Calculated properties

| crystal | space group | case | functional | remark | result | measured |
|---|---|---|---|---|---|---|
| ThCr2Si2-type BaRu2As2 | I4/mmm | - | r2SCAN meta-GGA | - | excess of the states just below the Fermi level over those just above 14 %; density of states on the side that has fewer 0.29 per eV per atom | - |
| W2MoTe6 | Cmcm | - | r2SCAN+rVV10 | - | density 8.83 g/cm³; energy above competing phases 19 meV/atom; cohesive energy 4.36 eV/atom | - |
| IrTaTe4 | C2/m | - | r2SCAN+rVV10 | - | formation energy -0.42 eV per atom | - |
| ScAsO3 | R3m | - | r2SCAN+rVV10 | - | formation energy -2.57 eV per atom | - |
| SiIBr2 | C2/m | - | r2SCAN+D4 | - | volume 37.7 Å³ per atom | - |
| rock-salt RbF | Fm-3m | - | DD-r2SCANH with spin-orbit coupling | - | excess of the least direct gap over the band gap by DD-r2SCANH 0.20 eV | - |
| C2H6O4N2S | C2 | no spin | r2SCAN+D4 | - | calculated band gap 3.85 eV | - |
| Li3PrSb2 | P-3m1 | - | r2SCAN+rVV10 | 4f moments left out | net magnetic moment 0.00 μB per atom | - |
| GdClF2 | Cmcm | - | r2SCAN meta-GGA | the magnetic order is undecided | largest atomic moment 6.89 μB; magnetisation 1.24 T; lead of parallel spins over the best other order 0.0 meV per magnetic atom | - |
| LiHg3 | P63/mmc | - | r2SCAN meta-GGA | - | density 11.76 g/cm³; cohesive energy 0.95 eV/atom; states at Fermi level 0.27 per eV per atom | - |
| inverse trirutile Mn2TeO6 | P42/mnm | - | DFT (PBE) | - | calculated least direct gap 0.26 eV | - |
| ScPtC | F-43m | - | r2SCAN meta-GGA | - | calculated band gap 0.00 eV | - |
| NaVSi2O6 | C2/c | - | r2SCAN+rVV10 | - | bulk modulus 126 GPa | bulk modulus 114.7 GPa (single crystal, single-crystal XRD in diamond-anvil cell to 11 GPa) |
| Zn3Al2Te6 | C2 | - | HSEsol | - | calculated band gap 2.26 eV | - |
| MgHfTa2O6 | P1 | - | DFT (PBE) | - | formation energy -2.49 eV per atom | - |
| Re3S3ICl2 | P-1 | - | DFT (PBE) | - | volume 30.8 Å³ per atom | - |
| CdGaAlTe4 | I-4 | - | r2SCAN with spin-orbit coupling | - | valley splitting of the valence edge in r2SCAN 0.000 meV | - |
| Rb3YCl6 | Fm-3m | - | r2SCAN+rVV10 | - | density 2.59 g/cm³; energy above competing phases 93 meV/atom; cohesive energy 3.90 eV/atom | - |
| LaAuO2(SeO3) | P-1 | - | r2SCAN+rVV10 | - | density 6.44 g/cm³; cohesive energy 4.74 eV/atom | - |
| Sc3Co4Al | P4/mmm | - | r2SCAN meta-GGA | - | formation energy -0.32 eV per atom | - |
| VWO4 | Cmmm | - | r2SCAN+U | - | largest atomic moment 1.55 μB; magnetisation 0.53 T; lead of parallel spins over the best other order 14 meV per magnetic atom | - |
| Y3Zn3N5 | R3m | - | r2SCAN meta-GGA | - | density 6.12 g/cm³; energy above competing phases 1 meV/atom; cohesive energy 4.81 eV/atom | - |
| Y2ScB4N | R-3m | - | DFT (PBE) | - | shear modulus 151 GPa; Young's modulus 349 GPa | - |
| Hf2TaOs5Ga2 | R-3m | - | r2SCAN meta-GGA | - | formation energy -0.45 eV per atom | - |
| La2FeO2Cl4 | P-4m2 | - | r2SCAN+rVV10 | - | net magnetic moment 0.00 μB per atom | - |
| BaNiC2 | P4/nmm | - | r2SCAN+rVV10 | - | bulk modulus 66 GPa | - |
| cobalt fluoride (CoF2) | P-3m1 | - | r2SCAN+U | - | largest atomic moment 2.66 μB; magnetisation 0.50 T; lead of parallel spins over the best other order -11.6 meV per magnetic atom | CoF2 (P42/mnm): ordered moment 2.57 μB (for Co, at a low temperature) |
| CsTcP | P4/nmm | - | r2SCAN meta-GGA | the magnetic order is undecided | net magnetic moment 0.00 μB per atom | - |
| MgMnSn | P4/nmm | - | r2SCAN meta-GGA | - | largest atomic moment 3.88 μB; magnetisation 0.00 T; size of the spin polarisation at Fermi level 0.0 %; lead of parallel spins over the best other order -34 meV per magnetic atom | - |
| NpTc2Al | Fm-3m | - | r2SCAN meta-GGA | - | net magnetic moment 0.68 μB per atom | - |
| Lu2BiZrO4 | P4/mmm | - | r2SCANh | - | calculated band gap 0.00 eV | - |
| Nb2W13Pd3In2 | P4/mmm | no spin | r2SCAN meta-GGA | - | bulk modulus 233 GPa | - |